1. ordered Mg₀.₄Zn₀.₆S₀.₈Se₀.₂ in No. 160: DFT (PBEsol) heat of formation -0.99 eV/atom
2. ordered Sr₀.₅Ca₀.₅NbO₃ in No. 123: DFT (LDA) heat of formation -3.23 eV/atom
3. In₄Te₃ (tetraindium tritelluride) in No. 166: r2SCAN+rVV10 heat of formation -0.35 eV/atom; vs lab value: In4Te3 (Pnnm): formation enthalpy -235.5 kJ/mol, or -0.3487 eV/atom (powder, 298.15 K, bomb calorimetry of the reaction with Te to InTe)
4. ordered Cd₀.₅Zn₀.₅Se₀.₅Te₀.₅ in No. 25: DFT (PBE) heat of formation -0.53 eV/atom
5. Ti₃SiSe₈ in No. 12: DFT (PBEsol) heat of formation -0.79 eV/atom
6. Ga₂Se₂Te in No. 160: vdW-DF-cx (remark: doubtful: it includes the strain energy of another functional's geometry) heat of formation -0.37 eV/atom
7. InAlO₃ in No. 155: DFT (r2SCAN) heat of formation -2.48 eV/atom
8. Y3AsSe3 in R3m: WC (remark: doubtful: it includes the strain energy of another functional's geometry) heat of formation -1.07 eV/atom
9. La₂ScTa in No. 25: MACE-MPA-0 (machine-learned potential) heat of formation 0.42 eV/atom
10. ordered Y₃In₀.₅Ga₀.₅C in No. 225: PET-MAD-S 1.6 (machine-learned potential) heat of formation -0.68 eV/atom
11. Ta₆GaPb in No. 200: PET-OMat-S (machine-learned potential) heat of formation 0.12 eV/atom
12. TiZrCN in No. 160: DFT (r2SCAN) heat of formation -1.51 eV/atom